Ti$_4$C$_3$ in Cmmm was studied in SCAN+rVV10, where its formation energy equals -0.96 eV per atom. Within BLYP, Sr$_2$ZnIn$_3$ in Cm (on the lattice of Sr2MgIn3) is found to have a calculated band gap of 0.00 eV. Ta$_3$Mo in Cmcm was studied in OFR2, where its calculated band gap equals 0.00 eV. BaZn$_2$GeAl in I4mm was studied in DFT-LDA, where its formation energy equals -0.35 eV per atom. Within WC, AgNi$_2$Au$_2$Sn in Imm2 is found to have a density of states within about 0.4 eV of the Fermi level of 0.783 states/eV per atom. B1 indium(III) nitride (-0.5% uniaxial strain along [111]) was studied in DFT-LDA, where its volume equals 12.3 Å³ per atom. In experiments on unstrained InN (P63mc), the volume is 15.39 Å³/atom (diffraction). titanium monofluoride in R-3m (+1% biaxial strain in the (0001) plane) was studied in PBEsol+DMFT, where its largest lasting moment of a d shell in the paramagnet equals 0.064 μB, its largest instantaneous moment of a d shell equals 1.552 μB and its mass enhancement of the quasiparticles equals 1.252. Within HSE03, Sc$_6$As$_2$PSe$_3$ in C2/m (+2.4% uniaxial strain along [100], other dimensions held) is found to have a density of states within about 0.4 eV of the Fermi level of 0.353 states/eV per atom, an energy relative to the unstrained cell of 6.176 meV/atom and a uniaxial stress, positive in tension of 4.043 GPa. barium trisulfide in Aea2 (+2.4% uniaxial strain along [010]) was studied in r2SCAN meta-GGA, where its energy relative to the unstrained cell equals 1.422 meV/atom and its uniaxial stress, positive in tension equals 0.702 GPa. Within BLYP, tungsten mononitride in P6$_3$mc is found to have a density of states within about 0.4 eV of the Fermi level of 0.396 states/eV per atom. Within SOGGA11, TiPtPd$_2$ in Cmcm (on the lattice of TiPtNi2) is found to have a density of states within about 0.2 eV of the Fermi level of 0.335 states/eV per atom. Within HSE06 hybrid DFT, Ag$_2$Pb$_2$S$_3$ in C2/m is found to have a mean distance from the Ag site to its 4 nearest neighbours of 2.650 Å.